Bi2SeTe2, sheet | DFT (LDA) | lowest zone-centre optic mode frequency (negative when imaginary): 40.26 cm-1
In2NP [P-4m2] | vdW-DF-C09 | volume: 20.6 Å³/atom
Mg3ZnO4 [P4/mmm] | DFT (LDA) | unit cell dimension a: 2.957 Å | c-axis length: 8.350 Å | D_calc: 4.601 g cm⁻³ | nearest-neighbor distance averaged over all atoms: 2.079 Å | minimum first-shell distance around Mg: 2.067 Å | longest center-to-vertex distance in the Mg coordination polyhedron: 2.093 Å
BAlSb2 [R3m] | DFT-PBEsol | volume: 23.4 Å³/atom
NbTi3O8 [Pmm2], biaxially strained by +2.4% in the (010) plane | DFT-PBE | strain-induced change in total energy: 10.93 meV per atom | avg. in-plane stress (+ = tension): 4.196 GPa
defect chalcopyrite CdGa2Se4 [I-4], -3% biaxial strain in the (001) plane | DFT (LDA) | average electron effective mass: 0.12 mₑ [observed: unstrained CdGa2Se4 (I-4): electron mass 0.14 m_e (single crystal, 13 K, analysis of measured exciton spectra)]
ZrMo5N6 [C2/m], +3% biaxial (010) strain at constant perpendicular cell length | DFT-PBEsol | nearest-neighbor distance averaged over all atoms: 2.186 Å | minimum first-shell distance around Zr: 2.281 Å | longest center-to-vertex distance in the Zr coordination polyhedron: 2.295 Å
potassium [R-3m] | DFT-PBEsol | D_calc: 0.914 g cm⁻³ | nearest-neighbor distance averaged over all atoms: 4.619 Å | unit cell dimension a: 4.680 Å | c-axis length: 33.72 Å | shortest K–X distance (X any atom): 4.619 Å [observed: K (Im-3m): density 860 kg/m³ (at STP)]
NbMoSi4 [Cmme] | DFT-PBE | volume: 14.2 Å³/atom
CoPdSi2 [P21], biaxially strained by -0.5% in the (001) plane | MACE-MPA-0 (machine-learned potential) | volume: 12.3 Å³/atom
bismuth niobate [Cmmm] | DFT-PBE | unit cell dimension a: 7.239 Å | length of lattice vector b: 7.362 Å | c-axis length: 3.255 Å | D_calc: 7.006 g cm⁻³ | nearest-neighbor distance averaged over all atoms: 2.052 Å [observed: BiNbO4 (phase not stated): density 7.297 g/cm³ (from XRD lattice parameters)]
CrMo2CN2 [Imm2] | DFT-PBEsol | density of states within about 0.2 eV of the Fermi energy: 0.551 states/eV per atom | degree of spin polarisation around EF: 29.35 % | largest single-site spin moment (m_max): 2.209 μB
Zn4SSe2Te [Pmm2] | DFT-PBEsol | volume: 22.9 Å³/atom
Sr2CaCl6 [I4/mmm] | PET-MAD-S 1.6 (machine-learned potential) | lowest zone-centre optic mode frequency (negative when imaginary): -68.75 cm-1
LiBSe2 [P3m1], biaxially strained by -1.5% in the (0001) plane | AM05 (remark: doubtful: the gap is so narrow that the bands may be crossed or inverted) | calculated band gap Eg: 0.12 eV
2H-silicon | Tersoff (force field) | elastic stiffness c44: 45.39 GPa | VRH Poisson's ratio: 0.274 | empirically predicted hardness HV: 7.847 GPa | longitudinal wave velocity of the polycrystalline aggregate: 8.473 km/s | polycrystalline transverse sound velocity: 4.725 km/s | elastic Debye temperature θD: 576.7 K [observed: Si (3-layer polytype, Fd-3m): Debye temperature 625 K (calorimetric, fitted where Cm = half of 3R); Si (Fd-3m): Poisson's ratio 0.22 (298 K), longitudinal speed of sound 8430 m/s; Si (cubic, Fd-3m): transverse speed of sound 5.3 km/s; Si (diamond, Fd-3m): Knoop hardness 1150 kgf/mm² (300 K)]
ordered CdS0.5Se0.5 [R3m] | PBE+D3(BJ) | enthalpy of formation: -0.62 eV per atom
ordered WS1.5Se0.5 [P3m1], at 1.5 GPa | r2SCAN+D3(BJ) | volume: 18.0 Å³/atom
RuIr [P-3m1] | DFT-PBE | density of states within about 0.2 eV of the Fermi energy: 0.913 states/eV per atom | average vF: 5.020 10⁵ m/s | polarization-averaged intraband plasma energy: 7.744 eV | in-plane Drude plasma frequency: 8.148 eV | Drude plasma energy ħω_p along the c axis: 6.866 eV | direction-averaged ρλ: 5.260 10⁻¹⁶ Ω m²
cubic lithium bismuthide | MACE-MPA-0 (machine-learned potential) (remark: without LO-TO splitting) | maximum zone-center phonon frequency (no LO-TO splitting): 320 cm-1
TiWRu2 [P4/mmm] | MACE-MPA-0 (machine-learned potential) | enthalpy of formation: -0.29 eV per atom
ordered Ge0.8Si0.2 [R-3m] | DFT-PBEsol | elastic Debye temperature θD: 388.6 K
Hf2Zr3VN6 [P3m1] | PET-OMAD-S (machine-learned potential) (remark: without LO-TO splitting) | maximum zone-center phonon frequency (no LO-TO splitting): 649 cm-1
ZrSi2O6 [C222], at 2 GPa | DFT-PBEsol | calculated band gap Eg: 5.09 eV
PtCo2NiSi8 [C2/m] | MACE-MPA-0 (machine-learned potential) (remark: without LO-TO splitting) | maximum zone-center phonon frequency (no LO-TO splitting): 358 cm-1
TmCo4Sn8 [I4/mmm] | DFT-PBE | volume: 19.8 Å³/atom
Mg3Cd3SeTe5 [P3m1], biaxially strained by +2.4% in the (10-10) plane | DFT-r2SCAN | c-axis length: 22.80 Å | D_calc: 4.569 g cm⁻³ | nearest-neighbor distance averaged over all atoms: 2.771 Å | minimum first-shell distance around Cd: 2.731 Å | longest center-to-vertex distance in the Cd coordination polyhedron: 2.876 Å | lattice strain perpendicular to the (10-10) planes: -2.364 %
AlGa3O6 [R3], -0.8% biaxial strain in the (10-10) plane | PET-OMAD-S (machine-learned potential) | strain-induced change in total energy: 1.470 meV per atom | avg. in-plane stress (+ = tension): -3.128 GPa
Pb2HfRuO6 [C2/m] | SevenNet-0 (machine-learned potential) (remark: without LO-TO splitting) | maximum zone-center phonon frequency (no LO-TO splitting): 699 cm-1
LiLa2RuO6 [P21/c], biaxially strained by -0.75% in the (100) plane | PET-OMat-S (machine-learned potential) (remark: not the ground state) | volume: 12.5 Å³/atom [observed: unstrained LiLa2RuO6 (P21/c): volume 12.20 Å³/atom (diffraction)]
Li3Fe3PtO8 [R-3m] | LDA+U (remark: not the ground state) | magnetic moment per atom: 1.00 Bohr magnetons per atom
PdNiGeSi [P4mm] | PET-OMat-S (machine-learned potential) | enthalpy of formation: -0.33 eV per atom